Co$_{5}$Ni (Cmmm), uniaxial [100] strain of +0.8% by PBEsol → density of states within about 0.2 eV of the Fermi level 1.107 states/eV per atom, spin polarisation near the Fermi level -72.85 %, largest spin moment on one atom 1.682 μB, energy relative to the unstrained cell 0.400 meV/atom, uniaxial stress, positive in tension 1.468 GPa
FeNiAs (P-62m), parallel spin alignment by WC (remark: doubtful) → volume 12 Å³/atom
Sr$_{2}$Li$_{2}$CoO$_{2}$Se$_{2}$ (I4/mmm) by r2SCAN (remark: doubtful: it includes the strain energy of another functional's geometry) → formation energy -1.9 eV/atom
Ba3Al2In4 (C2/m), at 3 GPa by HISS → volume 30 Å³/atom
ZrCo$_{6}$Pt$_{4}$Si$_{2}$ (P-6m2) by PET-OMat-S (machine-learned potential) → lowest optical phonon at the zone centre (negative if imaginary) -84.84 cm⁻¹
Mn$_{2}$Fe$_{5}$In (I4/mmm) by PBEsol → shear modulus (Hill average) 60.89 GPa, Young's modulus (Hill average) 164.1 GPa, elastic constant C11 277.8 GPa, elastic constant C12 76.08 GPa, elastic constant C13 182.0 GPa, elastic constant C33 214.3 GPa
MnCo$_{6}$Ga$_{6}$ (Immm) by r2SCAN → density of states within about 0.4 eV of the Fermi level 0.609 states/eV per atom, spin polarisation near the Fermi level -54.97 %, largest spin moment on one atom 4.053 μB
ScBr$_{2}$I (C2/m) by rev-vdW-DF2 → hole mass (harmonic mean over directions) 0.695 m_e
CsRbNiCl$_{5}$ (Imm2) by optPBE-vdW → theoretical band gap 0.6 eV
zirconium pentatelluride (Cmcm), -1% biaxial strain parallel to (001) by rev-vdW-DF2 → energy relative to the unstrained cell 1.272 meV/atom, mean in-plane stress, positive in tension -0.570 GPa
Co6TiSi4 (P-6m2) by BEEF-vdW (remark: doubtful: it includes the strain energy of another functional's geometry) → formation energy -0.5 eV/atom
ZnInBiTe (R3m) by optPBE-vdW → volume 35 Å³/atom
SnHgS$_{2}$ (P3m1), pressure: 2 GPa by SCAN → theoretical smallest direct gap 1.075 eV
PbCl$_{2}$F (I4/mmm) by HSE06 → theoretical smallest direct gap 2.402 eV
MnRu2As (P4/mmm), spins parallel by LDA → density of states within about 0.4 eV of the Fermi level 0.725 states/eV per atom, spin polarisation near the Fermi level 30.43 %, largest spin moment on one atom 3.088 μB
Ni2CoSn (F-43m) by r2SCAN → magnetic moment 0.5 μB/atom
γ-InSe (R3m), +1% uniaxial strain along [1-100] by HSE06+D3 → theoretical smallest direct gap 1.135 eV, energy relative to the unstrained cell 0.546 meV/atom, uniaxial stress, positive in tension 0.581 GPa [lab value: unstrained InSe (rhombohedral, R3m): smallest direct gap = 1.35 eV]
LiSmPd$_{2}$P$_{2}$ (P-3m1), uniaxial [1-100] strain of +1.2% by CHGNet 0.3.0 (machine-learned potential) → volume 17 Å³/atom
Pt$_{3}$PdNi$_{4}$ (Pmm2) by PET-OMat-S (machine-learned potential) → shear modulus (Hill average) 70.38 GPa, Young's modulus (Hill average) 189.6 GPa, Poisson's ratio (Hill average) 0.347, longitudinal speed of sound in a polycrystal 4.561 km/s, transverse speed of sound in a polycrystal 2.210 km/s, elastic Debye temperature 311.7 K
BaLaNO (Pca21) by r²SCAN+D4 → theoretical smallest direct gap 1.435 eV
scheelite lutetium vanadate, +1.6% biaxial strain parallel to (001) by PBEsol → volume 11 Å³/atom [lab value: unstrained LuVO4 (I41/amd): volume = 12.80 Å³/atom (298 K, diffraction)]
HgSnSe (P3m1) by OFR2 → volume 27 Å³/atom
Cu$_{3}$Ag$_{2}$Sn (Amm2), uniaxial [100] strain of +1.2% by r2SCAN → lattice constant a 4.017 Å, lattice constant b 3.998 Å, lattice constant c 11.43 Å, density 9.498 g/cm³, mean distance to the nearest neighbour 2.651 Å, shortest distance from Cu to its first shell of neighbours 2.605 Å
InAlPAs (P3m1) by optB88-vdW → theoretical smallest direct gap 0.492 eV